Computed values

Task: estimate the r2SCAN result for ZrTiO4 (P-4m2) (remark: doubtful: it includes the strain energy of another functional's geometry).
Answer: formation energy -3.44 eV per atom
As measured, ZrTiO4 (alloy, Pbcn) has a formation enthalpy of -2024 kJ/mol (298.15 K, oxide-melt solution calorimetry).

Q: What does PBEsol give for ordered In0.75Ga0.25P0.25Sb0.75 (Pmm2) ((001)-plane biaxial strain: +1.5%)?
A: The longest distance from P to its first shell of neighbours is 2.621 Å and the strain normal to the (001) plane is -1.616 %.

Task: estimate the GW (G₀W₀@PBEsol) result for ZrHfO4 (P-4m2) (on the lattice of ZrTiO4).
Answer: calculated smallest direct gap 6.148 eV

Task: estimate the B3LYP result for wurtzite CdS (P63mc).
Answer: calculated smallest direct gap 2.398 eV
As measured, it has a band gap of 2.4 eV (295 K).

Task: estimate the PBEsol result for Ge1 O4 Te1 (Cmmm).
Answer: electron effective mass 0.83 electron masses

Q: What does r2SCAN+rVV10 give for MoO3-II (uniaxial [010] strain of +1.6%)?
A: The energy relative to the unstrained cell is 2.376 meV/atom and the uniaxial stress, positive in tension is 3.928 GPa.

Q: What does WC give for ordered InGa0.5Al0.5O3 (R3)?
A: The hole mass (harmonic mean over directions) is 1.956 m_e.

Q: What does rSCAN give for F2 Fe2 O1 S2 Sr2 (I4/mmm)?
A: The density of states within about 0.2 eV of the Fermi level is 0.241 states/eV per atom, the spin polarisation near the Fermi level is -83.21 % and the largest spin moment on one atom is 3.513 μB.
In the lab, F2 Fe2 O1 S2 Sr2 (I4/mmm) shows an ordered moment of 3.3 μB (for Fe, 12 K, neutron powder diffraction).

Q: What does r2SCAN give for ordered W0.5Mo0.5N (P3m1) (uniaxial [0001] strain of +1.5%)?
A: The calculated band gap is 0.00 eV.

Task: estimate the CHGNet 0.3.0 (machine-learned potential) result for the Ti-Nb compound Ti9Nb (P-6m2).
Answer: volume 17.5 Å³ per atom

Q: What does PET-MAD-S 1.6 (machine-learned potential) give for the Ti-W-Ru compound TiWRu2 (P4/mmm)?
A: The lowest optical phonon at the zone centre (negative if imaginary) is 111.4 cm⁻¹.

Task: estimate the SevenNet-0 (machine-learned potential) result for Hf2TiP2O (I4/mmm).
Answer: shear modulus (Hill average) 60.85 GPa, Young's modulus (Hill average) 160.3 GPa, elastic constant C11 229.4 GPa, elastic constant C12 156.4 GPa, elastic constant C13 73.81 GPa and elastic constant C33 253.7 GPa

Task: estimate the PET-OMAD-S (machine-learned potential) result for MoN (molybdenum nitride) (I4/mmm) (remark: doubtful: it includes the strain energy of another functional's geometry).
Answer: energy relative to the P63mc structure 280.4 meV/atom

Q: What does PBE give for Ru5Cu2Al7 (P4/mmm) (+2.4% biaxial strain in the (001) plane) (remark: doubtful: the average over energy may be far from the value at the Fermi level itself, and can even change the other way)?
A: The density of states within about 0.4 eV of the Fermi level is 0.475 states/eV per atom.

Task: estimate the PET-OMat-S (machine-learned potential) result for Al1 As5 In6 N2 (Cm) (remark: without LO-TO splitting).
Answer: highest zone-center phonon 470 cm⁻¹

Task: estimate the r2SCAN result for cubic CsMnF3.
Answer: elastic Debye temperature 338.3 K

Task: estimate the PBEsol result for Sr2ZrRuO6 (strontium zirconium ruthenium oxide) (I4/m) ((001)-plane biaxial strain: -3%) (remark: doubtful: the average over energy may be far from the value at the Fermi level itself, and can even change the other way).
Answer: density of states within about 0.2 eV of the Fermi level 0.274 states/eV per atom

Task: estimate the PBEsol result for NaCl-type NaH (uniaxial [001] strain of -2.4%).
Answer: density 1.469 g/cm³, mean distance to the nearest neighbour 2.338 Å, shortest distance from Na to its first shell of neighbours 2.338 Å, longest distance from Na to its first shell of neighbours 2.408 Å and mean transverse strain 0.523 %
When unstrained NaH (rock-salt, Fm-3m) is measured, the density is 1.396 g/cm³.

Task: estimate the rigid-ion Morse (force field) result for ordered Ba0.5Sr0.5ZrO3 (P4/mmm) ((001)-plane biaxial strain: -1.5%).
Answer: energy relative to the unstrained cell 9.476 meV/atom and mean in-plane stress, positive in tension -7.229 GPa

Q: What does PBEsol give for InGa2N3 (indium gallium nitride) (I-4m2) (uniaxial [001] strain of -2%)?
A: The mean transverse strain is 0.766 %.

Q: What does PBEsol give for ordered MgS0.5Se0.5 (P3m1) (uniaxial [0001] strain of +1%)?
A: The lattice constant a is 4.106 Å, the lattice constant c is 6.672 Å, the density is 2.721 g/cm³, the mean distance to the nearest neighbour is 2.482 Å, the shortest distance from S to its first shell of neighbours is 2.454 Å and the longest distance from S to its first shell of neighbours is 2.478 Å.

Q: What does r2SCAN give for C2 N3 Nb5 (R-3m) (remark: doubtful)?
A: The density of states within about 0.2 eV of the Fermi level is 0.386 states/eV per atom.

Q: What does PBE give for PbSnS2 (lead tin sulfide) (P4/mmm)?
A: The volume is 26.0 Å³ per atom.

Q: What does LDA give for Nb1 S1 Se1 (R3m)?
A: The density of states within about 0.2 eV of the Fermi level is 0.890 states/eV per atom and the mean Fermi velocity is 2.319 10⁵ m/s.